DFT results

compound & symmetry & system & measured & functional & remark & ω$_{max}$(Γ) [1/cm] \\
\hline
In$_4$N$_3$Sb & R3m, rhombohedral & - & - & r2SCAN meta-GGA & without LO-TO splitting & 604 \\
ordered MgSe$_{0.4}$Te$_{0.6}$ & I-4m2, tetragonal & - & - & DFT (PBEsol) & without LO-TO splitting & 296 \\
TiVGaAl & Pmmm & - & - & MACE-MPA-0 (machine-learned potential) & without LO-TO splitting & 300 \\
CoNiPt$_2$ & P2/m, monoclinic & under biaxial strain of +2.4% in the (001) plane, other dimensions fixed & - & EAM (force field) & without LO-TO splitting & 229 \\
ordered Mg$_{0.25}$Cd$_{0.75}$S$_{0.5}$Se$_{0.5}$ & R3m, rhombohedral & under biaxial strain of +2% in the (0001) plane, other dimensions fixed & - & PET-OMat-S (machine-learned potential) & without LO-TO splitting & 263 \\
CuAgB2S2Se2 & C2 & +1.6% biaxial strain in the (010) plane, other dimensions held & - & r2SCAN meta-GGA & without LO-TO splitting & 623 \\
MoS$_8$Ta$_2$V & Pmm2, orthorhombic & - & - & r2SCAN+D3(BJ) & without LO-TO splitting & 415 \\
Mo2RuCu & Fm-3m & - & - & DFT-LDA & without LO-TO splitting & 188 \\
AuLaO$_2$ & R-3m, rhombohedral & at 12 GPa & - & r2SCAN meta-GGA & without LO-TO splitting & 707 \\
CaMnRhP2 & I-4m2, tetragonal & uniaxial strain ∥ [100]: -0.5% & - & MACE-MPA-0 (machine-learned potential) & without LO-TO splitting & 323 \\
CsCl-type InRh & Pm-3m, cubic & - & - & DFT-LDA & without LO-TO splitting & 181 \\
CoMnSi$_4$ & P4/mmm, tetragonal & with the lattice vectors of MnOsSi$_4$ & - & HSE06 hybrid DFT & without LO-TO splitting & 484 \\
MgScCu2 & Fm-3m & -2% biaxial strain in the (111) plane & - & SevenNet-l3i5 (machine-learned potential) & without LO-TO splitting & 267 \\
ordered BeZn$_{0.5}$Cd$_{0.5}$Se$_2$ & Pc, monoclinic & - & - & r2SCAN meta-GGA & without LO-TO splitting & 504 \\
Ag$_8$ScTa & P4/m, tetragonal & - & - & DFT (PBEsol) & without LO-TO splitting & 222 \\
PtRu & Pm-3m, cubic & - & - & r2SCAN meta-GGA & without LO-TO splitting & 162 \\
ordered Hf$_{0.5}$Ti$_{0.5}$Zn & Fm-3m, cubic & - & - & vdW-DF3-opt1 & without LO-TO splitting & 221 \\
delafossite LaCuO2 & R-3m & - & highest zone-centre phonon = 652 cm⁻¹ (3-layer polytype, powder, Raman) & DFT (PBEsol) & without LO-TO splitting & 650 \\
Ta$_3$VW$_4$ & Cmmm, orthorhombic & - & - & PET-MAD-S 1.6 (machine-learned potential) & without LO-TO splitting & 229 \\
MoO$_8$SiY$_2$ & I-4, tetragonal & biaxially strained by +2.4% in the (001) plane & - & r2SCAN+D3(BJ)-ATM & without LO-TO splitting & 880 \\
Au$_3$Pt & Pm-3m, cubic & with the lattice vectors of PtPd$_3$ & - & PET-MAD-S 1.6 (machine-learned potential) & without LO-TO splitting & 209 \\
Al5P4As & I-4m2 & - & - & PET-OMAD-S+D3(BJ) (machine-learned potential) & without LO-TO splitting & 478 \\
Br$_5$ClCs$_2$Li$_4$ & I-42m, tetragonal & at 1.5 GPa & - & HSE06 hybrid DFT & without LO-TO splitting & 401 \\
Nb3MoCN2 & Imm2 & - & - & DFT (PBEsol) & without LO-TO splitting & 658 \\
GeMgO$_6$Sc$_2$ & P-3m1, trigonal & biaxially strained by -0.8% in the (0001) plane & - & LDA+SOC & without LO-TO splitting & 819 \\
Fe$_2$GaV & Fm-3m, cubic & under biaxial strain of -2.25% in the (001) plane, other dimensions fixed & - & DFT (PBEsol) & without LO-TO splitting & 335 \\
Cs2K2OAt2 & I4/mmm & - & - & r2SCAN meta-GGA & without LO-TO splitting & 265 \\
Hg4ZnS4Te & Imm2 & - & - & r2SCAN meta-GGA & without LO-TO splitting & 269 \\
Ba$_6$S$_3$Se$_5$Zr & Fmm2, orthorhombic & - & - & DFT (PBEsol) & without LO-TO splitting & 257 \\
ordered Zn$_{0.5}$Cd$_{0.5}$Te & Pmc2$_1$, orthorhombic & - & - & DFT (PBEsol) & without LO-TO splitting & 179 \\
ordered Ca$_2$NCl$_{0.5}$I$_{0.5}$ & P-6m2, hexagonal & at 2 GPa & - & MACE-MPA-0+D3(BJ) (machine-learned potential) & without LO-TO splitting & 442 \\
Ge$_5$Mg & P-62m, hexagonal & - & - & SevenNet-0 (machine-learned potential) & without LO-TO splitting & 162 \\